First-principles data

Ga2Al2P3As (#25) was studied in PBE+D3(BJ), where its theoretical widest band gap in the vicinity of the Fermi level equals 1.418 eV and its theoretical E_gap (HOMO-LUMO) equals 1.418 eV. MgZnO2 (#156) was studied in HSE06@PBE, where its theoretical widest band gap in the vicinity of the Fermi level equals 3.317 eV and its theoretical E_gap (HOMO-LUMO) equals 3.317 eV. Experimentally, Mg0.5Zn0.5O (alloy) has a band gap of 4.5 eV (film). Sb_{Pb} in CaPbF4 (#166) (-1% (0001) biaxial strain ({111} of the parent cubic lattice), 1 out of 4 replaced) was studied in DFT (PBEsol), where its theoretical widest band gap in the vicinity of the Fermi level equals 3.236 eV and its theoretical E_gap (HOMO-LUMO) equals 0.057 eV. Within AM05, Ta_{Nb} in NbO2 (#88) (1 in every 8 substituted) is found to have a theoretical widest band gap in the vicinity of the Fermi level of 1.388 eV and a theoretical E_gap (HOMO-LUMO) of 0.032 eV. Experimentally, NbO2 (distorted rutile, body-centred tetragonal, I41/a) has a band gap of 0.85 eV (film, optical absorption). Ga4Al4P7As (#156) was studied in HSE06@PBE, where its theoretical widest band gap in the vicinity of the Fermi level equals 1.835 eV and its theoretical E_gap (HOMO-LUMO) equals 1.835 eV. Within DFT (PBE), Ga5AlN6 (#156) is found to have a theoretical widest band gap in the vicinity of the Fermi level of 2.296 eV and a theoretical E_gap (HOMO-LUMO) of 2.296 eV. Within PBE0@PBE, a neutral O vacancy (site 3 of 4) in Mg3ZnSiGeO8 (P3m1) (28-atom cell) is found to have a theoretical widest band gap in the vicinity of the Fermi level of 4.340 eV and a theoretical E_gap (HOMO-LUMO) of 4.340 eV. Within DFT (PBEsol), an isolated sheet of Sc2PCl2I is found to have a theoretical widest band gap in the vicinity of the Fermi level of 0.933 eV and a theoretical E_gap (HOMO-LUMO) of 0.933 eV. LiAlO2 (Pna21) was studied in PBE+D3(BJ), where its theoretical widest band gap in the vicinity of the Fermi level equals 5.009 eV and its theoretical E_gap (HOMO-LUMO) equals 5.009 eV. Within DFT (r2SCAN), InGa3Se3S (P3m1) is found to have a theoretical widest band gap in the vicinity of the Fermi level of 0.970 eV and a theoretical E_gap (HOMO-LUMO) of 0.970 eV. Zn_{Co} in P2-type NaCoO2 (1 in every 8 substituted) was studied in DFT (PBE), where its theoretical widest band gap in the vicinity of the Fermi level equals 0.683 eV and its theoretical E_gap (HOMO-LUMO) equals 0.000 eV. Within AM05, Se substituting for P in GaAlPAs (Pmm2) (12.5% Se) is found to have a theoretical widest band gap in the vicinity of the Fermi level of 1.223 eV and a theoretical E_gap (HOMO-LUMO) of 0.000 eV.